First-principles data

With SevenNet-l3i5 (machine-learned potential), we obtain for CoSi (cobalt monosilicide) in Pnma, #62 a volume of 11.6 Å3/atom.
With PBEsol, we obtain for ZnCN2 (zinc cyanamide) in C2/m, #12 (remark: doubtful: it relaxed to a cell whose proportions differ from the given one's by over 8%) a directionally averaged lattice thermal conductivity κL at 300 K of 5.518 W/m·K, an average κL at 300 K (isotopically pure) of 5.552 W/m·K, a lattice thermal conductivity perpendicular to the c axis at 300 K of 4.143 W/m·K and a lattice contribution to the c-axis thermal conductivity at 300 K of 7.454 W/m·K.
With r²SCAN, we obtain for Ca2SnTe3 in P-3m1, #164 a volume of 32.8 Å3/atom.
With r²SCAN, we obtain for CsNa2LaI6 in R3, #146 (remark: without LO-TO splitting) a top zone-centre optical mode of 150 cm^-1.
Calculations on Ta2Co in I4/mcm, #140 with RPA@r2SCAN yield a formation enthalpy of -0.19 eV per atom.
With PBEsol, we obtain for Cu2HgSnSe2Te2 in Fmm2 a density of electronic states g(E) within roughly 0.2 eV on either side of the Fermi level of 0.107 states/eV per atom.
Calculations on Pb2SnSTe2 in P3m1, #156 (+0.8% (0001) biaxial strain) with r2SCAN+rVV10 yield an E_strain of 0.859 meV per atom and a ⟨σ∥⟩ (tension positive) of 0.558 GPa.
With MS-PBEl, we obtain for TiAuGa2 in P4/mmm, #123 a density of electronic states g(E) within roughly 0.2 eV on either side of the Fermi level of 0.454 states/eV per atom and a mean Fermi velocity ⟨vF⟩ of 5.342 10⁵ m/s.
With r²SCAN, we obtain for stannite Cu2CdGeTe4 (+1.6% [001] uniaxial strain, lateral dimensions fixed) (remark: without LO-TO splitting) a top zone-centre optical mode of 217 cm^-1.
With r²SCAN, we obtain for Zr5Ni3 in P4/mmm, #123 (remark: without LO-TO splitting) a top zone-centre optical mode of 203 cm^-1.
Calculations on ZrScAg2Ga2 in C2/m, #12 with HISS yield a density of electronic states g(E) within roughly 0.4 eV on either side of the Fermi level of 0.481 states/eV per atom and a formation energy referenced to the P63/mmc phases of ScAgGa and ZrAgGa of 3.173 meV per atom.
Calculations on WCoP in P-62m with r²SCAN yield a formation enthalpy of -0.38 eV per atom.
With r²SCAN, we obtain for Ba2BiTaO6 in C2/m (+2% uniaxial strain along [001]) a theoretical direct gap Eg,dir of 2.736 eV. In the lab, Ba2BiTaO6 (R-3) shows a band gap of 3.2 eV (film, 40 nm, optical absorption).
With PET-OMat-S (machine-learned potential), we obtain for CaTl2SiSe4 in I-42m, #121 a formation enthalpy of -0.82 eV per atom.
With r²SCAN, we obtain for Ga2AlPSb2 in Imm2 (on the lattice of Ga2AlPAs2) a nearest-neighbor distance averaged over all atoms of 2.394 Å and an average distance from the Sb site to its 4 nearest neighbors of 2.488 Å.
With r²SCAN, we obtain for BaNiCu in P-6m2, #187 (fixed BaNiZn cell) a theoretical band gap of 0.00 eV.